First-principles data

r²SCAN+rVV10 run on SrAl2O4 (C2) finished: volume = 13.6 Å³/atom; vs experimental value: SrAl2O4 (P21): volume 13.71 Å³/atom (diffraction)
r²SCAN+rVV10 run on CuPt-ordered Ga0.5Al0.5As finished: volume = 22.6 Å³/atom
r²SCAN+U+rVV10 run on Cs2MnCl4 (dicesium manganese tetrachloride) (I4/mmm) finished: volume = 31.3 Å³/atom
r²SCAN+rVV10 run on AcIr2Al5 (Immm) finished: volume = 19.0 Å³/atom